Task: estimate the RPBE result for CaCoSc2SbI4 (R3m, No. 160) (compare: mixture).
Answer: volume in RPBE 39.50 Å³ per atom and formation energy in RPBE -1.158 eV per atom

Task: estimate the RPBE result for TiMoAl2Si2 (F222, No. 22) (compare: mixture).
Answer: volume in RPBE 15.11 Å³ per atom and formation energy in RPBE -0.377 eV per atom

Task: estimate the RPBE result for CuSe (P6_3mc, No. 186) (compare: structure).
Answer: volume in RPBE 21.60 Å³ per atom and formation energy in RPBE -0.076 eV per atom
When CuSe (P63/mmc) is measured, the volume is 19.31 Å³/atom (diffraction). When CuSe (α, P63/mmc) is measured, the formation enthalpy is -39.5 kJ/mol (298.15 K, direct synthesis calorimetry).

Task: estimate the RPBE result for La6AgSb5 (C2/m, No. 12) (compare: mixture).
Answer: volume in RPBE 35.80 Å³ per atom and formation energy in RPBE -1.086 eV per atom

Task: estimate the RPBE result for La3TiSb5 (P6_3/mcm, No. 193) (compare: elements).
Answer: volume in RPBE 28.79 Å³ per atom and formation energy in RPBE -0.987 eV per atom

Task: estimate the RPBE result for HfTi2O6 (Fddd) (compare: mixture).
Answer: volume in RPBE 12.83 Å³ per atom and formation energy in RPBE -3.001 eV per atom

Task: estimate the RPBE result for GeSi8C9 (P3m1, No. 156) (compare: mixture).
Answer: volume in RPBE 10.85 Å³ per atom and formation energy in RPBE -0.082 eV per atom

Task: estimate the RPBE result for YAl2 (I4_1/amd, No. 141) (compare: structure).
Answer: volume in RPBE 23.21 Å³ per atom and formation energy in RPBE -0.411 eV per atom
As measured, YAl2 (Fd-3m) has a formation enthalpy of -160 kJ/mol, or -0.554 eV per atom (give or take 0.026, at 298 K, by high-temperature Calvet calorimetry).

Q: What does RPBE give for Mo20FeSi42 (P2, No. 3) (compare: mixture)?
A: The volume in RPBE is 13.66 Å³ per atom, the formation energy in RPBE is -0.414 eV per atom and the largest moment on an atom in RPBE is 1.51 μB.

Task: estimate the RPBE result for Ru5Si (P-62m, No. 189) (compare: mixture).
Answer: volume in RPBE 13.79 Å³ per atom and formation energy in RPBE -0.028 eV per atom

Q: What does RPBE give for Hf15Ti47TaSi (Pm) (compare: mixture)?
A: The volume in RPBE is 19.05 Å³ per atom and the formation energy in RPBE is 0.004 eV per atom.

Task: estimate the RPBE result for BaIrSi3 (I4mm, No. 107) (compare: mixture).
Answer: volume in RPBE 19.90 Å³ per atom and formation energy in RPBE -0.497 eV per atom

Q: What does RPBE give for CsNb2O4 (Pmm2, No. 25) (compare: mixture)?
A: The volume in RPBE is 16.98 Å³ per atom, the formation energy in RPBE is -2.189 eV per atom and the largest moment on an atom in RPBE is 0.00 μB.

Q: What does RPBE give for Mg2SnTe4 (I-4, No. 82) (compare: mixture)?
A: The volume in RPBE is 38.31 Å³ per atom and the formation energy in RPBE is -0.547 eV per atom.

Q: What does RPBE give for Ho14Si4As13 (P-3m1, No. 164) (compare: mixture) (remark: 4f levels left out)?
A: The volume in RPBE is 24.18 Å³ per atom and the formation energy in RPBE is -1.255 eV per atom.

Q: What does RPBE give for Y3Ni8Ge8 (I4/mmm, No. 139) (compare: mixture)?
A: The volume in RPBE is 16.03 Å³ per atom and the formation energy in RPBE is -0.532 eV per atom.

Q: What does RPBE give for shandite-type Pd3Pb2S2 (compare: structure)?
A: The volume in RPBE is 22.42 Å³ per atom and the formation energy in RPBE is -0.387 eV per atom.

Q: What does RPBE give for YIrAl2 (Cmcm) (compare: mixture)?
A: The volume in RPBE is 19.58 Å³ per atom and the formation energy in RPBE is -0.846 eV per atom.

Q: What does RPBE give for Cr2SnF8 (P-1, No. 2) (compare: mixture)?
A: The volume in RPBE is 16.60 Å³ per atom, the formation energy in RPBE is -2.482 eV per atom and the largest moment on an atom in RPBE is 2.38 μB.

Q: What does RPBE give for Cs4Zr12C9O6 (P-3, No. 147) (compare: mixture)?
A: The volume in RPBE is 27.44 Å³ per atom and the formation energy in RPBE is -1.409 eV per atom.

Q: What does RPBE give for Ta6Au2C3 (R-3m) (compare: mixture)?
A: The volume in RPBE is 14.95 Å³ per atom and the formation energy in RPBE is -0.473 eV per atom.

Task: estimate the RPBE result for BiMg16Si7O31F (R3m) (compare: mixture).
Answer: volume in RPBE 10.43 Å³ per atom and formation energy in RPBE -2.484 eV per atom

Q: What does RPBE give for BaAu5 (P6/mmm) (compare: mixture)?
A: The volume in RPBE is 23.66 Å³ per atom and the formation energy in RPBE is -0.463 eV per atom.
In experiments on it, the volume is 21.23 Å³/atom (diffraction).

Task: estimate the RPBE result for double perovskite Ca3WO6 (compare: structure).
Answer: volume in RPBE 13.60 Å³ per atom and formation energy in RPBE -2.638 eV per atom
When Ca3WO6 (P21/c) is measured, the volume is 12.91 Å³/atom (diffraction) and the formation enthalpy is -2933 kJ/mol (298 K).